First-principles data

Ga1 Mg1 [C2/m] (under uniaxial strain of +0.8% in the [001] direction) was studied in PET-MAD-S 1.6 (machine-learned potential), where its V/N equals 19.0 Å3/atom. Experiment gives unstrained Ga1 Mg1 (I41/a) a volume of 19.16 Å³/atom (diffraction).
Within DFT (PBEsol), Ba3 Ca1 Se2 Te2 [Pm] is found to have a V/N of 35.8 Å3/atom.